At the r2SCAN meta-GGA level, La2SnSe in I41/amd shows a theoretical density of 6.09 g/cm^3, a formation energy ΔE$_{cp}$ relative to the most competing phases of 2 meV per atom, a crystal binding energy relative to isolated atoms of 5.01 eV per atom and a D(E$_{F}$) of 0.20 per eV per atom.
At the r2SCAN meta-GGA level, trigonal V$_{2}$Mn$_{3}$Ga in P$\bar{3}$m1 shows an a* minus b* in the CIE L*a*b* colour space of -1.2.
According to G₀W₀@r2SCAN (with r2SCAN's spin-orbit coupling added), TlTiSbO6 in P312 has a calculated G₀W₀+SOC gap difference E$_{g}$(direct) − E$_{g}$(fundamental) of 0.19 eV.
At the r2SCAN with spin-orbit coupling level, monoclinic OsAs$_{4}$ in C2/m shows an energy gap at the r²SCAN level with spin–orbit interaction of 0.04 eV.
According to HSE06 hybrid DFT, DyO(NO3) in Aem2 has an average volume per atom of 14.0 Å³/atom.
According to r2SCAN meta-GGA, the (2 1 1) facet of CsCl-type YbPd has a workfunction of 2.99 eV.
According to Boltzmann equation in r2SCAN+rVV10, with Li's mass set to 2, orthorhombic Li$_{2}$MgH$_{4}$ in Pbam (temperature: 300, mass of: Li, mass: 2.0) has an off-diagonal share of the phonon thermal conductivity at 300 K from r2SCAN Boltzmann transport with one atomic species assigned a different mass of 5.06 %, a r2SCAN BTE 4ph share of heat-carrying phonon scattering at T = 300 K with mass substitution on one element of 8.3 %, a mean free path above which phonons carry half of the heat at 300 K (Boltzmann transport equation, r²SCAN, altered mass for one element) of 24.6 nm, an a-axis lattice thermal conductivity κ$_{lat}$ at 300 K with mass substitution on one element (r2SCAN, phonon BTE) of 7.49 W/(m·K), a r2SCAN lattice thermal conductivity κ$_{lat}$ in the b direction at 300 K from the Boltzmann transport equation with one element's mass altered of 7.90 W/(m·K) and a c-axis lattice thermal conductivity at 300 K from the Boltzmann transport equation in r2SCAN with the atomic mass of one element altered of 15.01 W/(m·K).
At the r2SCAN meta-GGA level, orthorhombic Cd$_{2}$AsI in Pna2$_{1}$ shows a K$_{0}$ of 30 GPa.
According to Meep, on r2SCAN, monoclinic Cu$_{2}$Ni$_{3}$Se$_{8}$ in C2/m has an extinction ratio of the wire-grid polariser at a wavelength of 193 nm of 28.8 dB and a WGP transmittance at 193 nm of 29 %.
According to r2SCAN with the coupling to phonons, cubic ScZrRu$_{2}$ in Fm$\bar{3}$m has an electronic heat capacity coefficient calculated with r2SCAN, after any correction for spin-orbit interaction of 4.18 mJ/(mol K²).
According to HSE06 hybrid DFT, CdAlSbS in Pmn21 has a calculated bandgap of 1.39 eV.
At the r2SCAN meta-GGA level, trigonal BaYZn$_{2}$Ge$_{2}$ in P$\bar{3}$m1 shows an average volume per atom of 23.6 Å³/atom.
At the an optimally tuned hybrid (PBE-based) level, monoclinic Cu$_{2}$ZnSiSe$_{2}$S$_{2}$ in C2 shows a tuned fraction of short-range exact exchange of 25.7 % and a position variance ⟨r²⟩ − ⟨r⟩² of the tuning Wannier function of 3.75 Å².
According to HSE06 hybrid DFT, rhombohedral In$_{6}$TeO$_{12}$ in R$\bar{3}$ has a magnetic moment of 0.00 μB per atom.
According to Boltzmann equation in r2SCAN, SrLa2Se4 in I-42d has a relative coherence contribution to the lattice thermal conductivity at 300 K (BTE, r2SCAN) of 14.91 %, a ratio of κ$_{L}$ in the most conductive direction to that in the least conductive at 300 K (Boltzmann transport, r²SCAN) of 1.01, a worst-direction phonon thermal conductivity k$_{ph}$ at 300 K (Boltzmann transport, r2SCAN) of 1.43 W/(m·K), a mean relative phonon linewidth at 300 K (BTE, r2SCAN) of 1.65 % and an isotropic average of the lattice thermal conductivity at 300 K at the r2SCAN level of 1.44 W/(m·K).
At the r2SCAN, from the optical spectrum level, AlB2-type niobium diboride shows an intraband plasma frequency of 8.66 eV.
According to r2SCAN meta-GGA, Lu2Se3 in Fddd has a shear elastic modulus of 33 GPa and a Young modulus of 80 GPa.
At the r2SCAN+rVV10 level, the (0 1 5) facet of orthorhombic Sc$_{3}$Ni$_{4}$Si$_{4}$ in Immm (without spin polarization) shows a workfunction of 4.18 eV.
At the HSE06 hybrid DFT level, tetragonal BeZnSi$_{2}$P$_{4}$ in I$\bar{4}$2m shows a largest principal value of the lattice thermal conductivity tensor at 300 K (HSE06, phonon BTE) of 51.21 W/(m·K) and an increase in lattice thermal conductivity on isotopic purification at 300 K (HSE06) of 5.6 %.
At the r2SCAN meta-GGA level, the (11-1) surface of Li5MoO5 in C2/m (remark: may be polar) shows a surface energy of 0.93 J/m^2.
At the phonons at Γ and the response to a field (r2SCAN+rVV10) level, rhombohedral tungsten(IV) selenide in R3m shows a zero-frequency dielectric constant ε(0) given to AMSET of 11.8 and an effective polar optical phonon energy ħω_po of 33 meV.
According to r2SCAN+rVV10, the (0001) facet of rhombohedral Hf$_{2}$Te$_{3}$ in R$\bar{3}$ has a workfunction of 3.51 eV.
At the r2SCAN meta-GGA level, cubic TiPtZn$_{2}$ in F$\bar{4}$3m shows a magnetic moment of 0.00 μB per atom.
According to r2SCAN+rVV10, tetragonal AgCuZnSnTe$_{4}$ in I$\bar{4}$ has a shear elastic modulus of 19 GPa and a Young modulus of 50 GPa.
According to Boltzmann equation in the hybrid HSE06, orthorhombic Mg$_{2}$CdSe$_{3}$ in Cmc2$_{1}$ (temperature: 300) has a κ$_{l}$,avg (HSE06, T = 300 K) of 6.29 W/(m·K), a lattice contribution to the thermal conductivity at 300 K, minimized over direction (Boltzmann equation, HSE06 hybrid functional) of 5.73 W/(m·K), a highest-to-lowest directional ratio of lattice thermal conductivity κ$_{l}$ at 300 K obtained by solving the BTE with HSE06 of 1.25, a mean frequency-normalised phonon linewidth at 300 K from HSE06 Boltzmann transport of 1.00 % and a relative weight of the Wigner coherence term in κ$_{lat}$ at 300 K (BTE with the HSE06 hybrid functional) of 1.00 %.
According to HSE06, on the structure from HSEsol, of the electrons alone, at long wavelengths, tetragonal Sr$_{2}$OTe in P4/nmm has a n$_{HSE06}$ of 2.166 and a HSE06 birefringence of 0.085.
According to HSE06 with spin-orbit coupling where it matters, over all directions, orthorhombic PtSiSb in Pbca has an electron effective mass m* of 0.61 m₀.
According to r2SCANh, CuCr2O4 in I41/amd has a maximum local moment m$_{max}$ of 2.40 μ_B, a μ_0M_s of 0.00 T and a min(E$_{non}$-FM) − E$_{FM}$ of -5 meV per magnetic atom. In the lab, it shows an ordered moment of 2.61 μB (for Cr, the total of its ferrimagnetic and antiferromagnetic components, at 2 K, by neutron diffraction, on a powder) and a saturation moment per atom of 0.071 μB (tetragonally distorted normal spinel, approximate value).
At the r2SCAN meta-GGA level, monoclinic SrPd$_{3}$P$_{2}$ in C2/m shows a shear elastic modulus of 46 GPa and a Young modulus of 123 GPa.
At the HSE06 hybrid DFT level, tetragonal Ag$_{2}$BeSiTe$_{4}$ in I$\bar{4}$ shows a min[E$_{CB2}$(k) − E$_{CB1}$(k)] for k near the CBM (HSE06, up to 5 eV) of 0.41 eV.
At the r2SCAN meta-GGA level, orthorhombic Sc$_{3}$IrSi$_{3}$ in Pnma shows an average volume per atom of 17.0 Å³/atom.
At the Boltzmann equation in r2SCAN level, monoclinic bismuth scandium oxide shows a relative coherence contribution to the lattice thermal conductivity at 300 K (BTE, r2SCAN) of 19.18 %, a ratio of κ$_{L}$ in the most conductive direction to that in the least conductive at 300 K (Boltzmann transport, r²SCAN) of 1.29, a worst-direction phonon thermal conductivity k$_{ph}$ at 300 K (Boltzmann transport, r2SCAN) of 2.25 W/(m·K), a mean fractional phonon linewidth ⟨Γ/ω⟩ at T = 300 K from r²SCAN of 3.0 % and a direction-averaged lattice contribution to the thermal conductivity at 300 K from Boltzmann transport theory at the r2SCAN level of 2.47 W/(m·K).